Computed values

FeGaV6 in Pm-3 by PBEsol -> V/N 12.6 Å³ per atom
Cu3TiZr2 in P4/mmm by HSEsol -> V/N 16.1 Å³ per atom
Ta3As2 in P4/m by PBEsol -> V/N 16.7 Å³ per atom
ordered Ba0.25Ca0.75O in Pm-3m by SevenNet-l3i5 (machine-learned potential) -> V/N 16.7 Å³ per atom
LiVIrAl in F-43m by SCAN+rVV10 -> V/N 12.9 Å³ per atom
Al6BAs7 in R3m by PET-MAD-S 1.6 (machine-learned potential) -> V/N 21.6 Å³ per atom
SiSe2 in Ibam, +0.75% uniaxial strain parallel to [100] by HSE06+D3 -> V/N 30.0 Å³ per atom; vs expt.: unstrained SiSe2 (Ibam): volume = 28.28 Å³/atom (diffraction)
GaInS3 in P61, -3% uniaxial strain parallel to [0001] by PET-OMat-S (machine-learned potential) -> V/N 24.6 Å³ per atom
Fe3B in I-42m, (100) biaxial strain, ε = -2.4% by HSE06 (remark: doubtful) -> V/N 10.2 Å³ per atom
BiMgKF6 in P312, at 3 GPa by HSE06 -> V/N 16.2 Å³ per atom
Al3RhNi2 in P3m1 by mBEEF -> V/N 13.0 Å³ per atom
Ni2Cu2RhAl in Imm2 by HISS -> V/N 12.0 Å³ per atom
NiK2H4 in I4/mmm by AM05 -> V/N 12.9 Å³ per atom
Cu3Ti2 in I4/mmm by PBEsol -> V/N 13.4 Å³ per atom; vs expt.: volume = 13.77 Å³/atom (diffraction)
NbGaF3 in Pm-3m by HSE06 -> V/N 15.3 Å³ per atom
Ga2Al2NP3 in Cm, -1% biaxial strain in the (100) plane by HSE06 -> V/N 17.2 Å³ per atom
CuPtRhTi in Pmmm, at 3 GPa by r2SCAN -> V/N 13.6 Å³ per atom
BaSrAg2PSb in Imm2 by r2SCAN -> V/N 27.6 Å³ per atom
CuRbSe in P63/mmc by PBEsol -> V/N 25.4 Å³ per atom
Hg2Cd5S7 in R3m by r2SCAN -> V/N 25.7 Å³ per atom
Ni6HfGe6 in P6/mmm, (0001) biaxial strain, ε = +0.75% by PBEsol -> V/N 13.2 Å³ per atom
Hg3MgSe3Te in P3m1, (11-20) biaxial strain, ε = +3% by LAK -> V/N 32.8 Å³ per atom
InSbSe3 in P3m1 by LDA -> V/N 25.6 Å³ per atom
ordered Hg0.8Zn0.2Te in R-3m by vdW-DF-C09 -> V/N 26.6 Å³ per atom